First-principles data

Pb<sub>4</sub>CaTe<sub>2</sub>Se<sub>3</sub> (Cm, monoclinic)
functional: HSE06
formation energy: -0.83 eV per atom

CuAu-ordered GaP<sub>0.5</sub>As<sub>0.5</sub>, (001) plane strained biaxially by -2%
functional: HSE06@PBE
calculated smallest direct gap: 2.035 eV
observed: GaP0.5As0.5 (alloy, F-43m): smallest direct gap 2.04 eV (polycrystal, 1e+17 carriers per cm³, 300 K, electroreflectance)

MgGa2S4 (R3m)
functional: optB88-vdW
volume: 20.3 Å³ per atom
observed: MgGa2S4 (C2/c): volume 20.81 Å³/atom (diffraction)

Te<sub>4</sub>As<sub>3</sub>PSe<sub>2</sub> (Cm, monoclinic), lattice parameters set to Te<sub>4</sub>As<sub>3</sub>PS<sub>2</sub> values
functional: r²SCAN+D3(BJ)
calculated smallest direct gap: 0.417 eV

ordered Hf<sub>0.25</sub>Ti<sub>0.25</sub>Zr<sub>0.5</sub>Te<sub>2</sub> (C2, monoclinic)
functional: rev-vdW-DF2
volume: 29.0 Å³ per atom

ordered LaMg<sub>2.5</sub>Zn<sub>1.5</sub> (C2, monoclinic)
functional: r²SCAN
density of states within about 0.2 eV of the Fermi level: 0.711 states/eV per atom

Zn<sub>2</sub>Ni<sub>6</sub>N (P4/mmm, tetragonal)
functional: PBEsol
formation energy: -0.19 eV per atom

Cr<sub>5</sub>V<sub>3</sub> (P4/mmm, tetragonal)
functional: SevenNet-0 (machine-learned potential)
formation energy: -0.12 eV per atom